DFT results

DFT-PBEsol gives LuAuGe (P63mc) (+3% biaxial strain in the (0001) plane) (remark: doubtful) a ρ(300 K) of 52 μΩ-cm. In the lab, unstrained LuAuGe (P63mc) shows a resistivity of 90 μΩ cm (polycrystal, 300 K). DFT-PBEsol predicts that SrCd (Pm-3m) has a ρ(300 K) of 20 μΩ-cm.